Simulation summary

Task: estimate the HSE06 result for hexagonal rubidium hexafluoromanganate(IV).
Answer: volume 17.0 Å³/atom
Measurements on Rb2MnF6 (P63mc) find a volume of 15.67 Å³/atom (diffraction).

Task: estimate the HSE06+D3 result for chalcopyrite silver gallium telluride.
Answer: energy of formation -0.31 eV/atom
In experiments on it, the formation enthalpy is -119.6 kJ/mol (298 K, EMF).